DFT results

We ran GGA-PBEsol on vanadium iridium nitride (V3IrN) (#221) and found that its calculated VBM–CBM gap is 0.00 eV. When lithium lutetium nickel silicide (LiLuNiSi) (#216) is calculated with HSE, the calculated VBM–CBM gap is 0.81 eV. When thallium copper indium chloride (TlCu2InCl6) (#148) is calculated with HSE, the calculated VBM–CBM gap is 2.91 eV. We ran PBEsol+DMFT on titanium trisulfide (#63) and found that its calculated VBM–CBM gap is 0.41 eV. As measured, TiS3 (P21/m) has a band gap of 1.07 eV (optical absorption).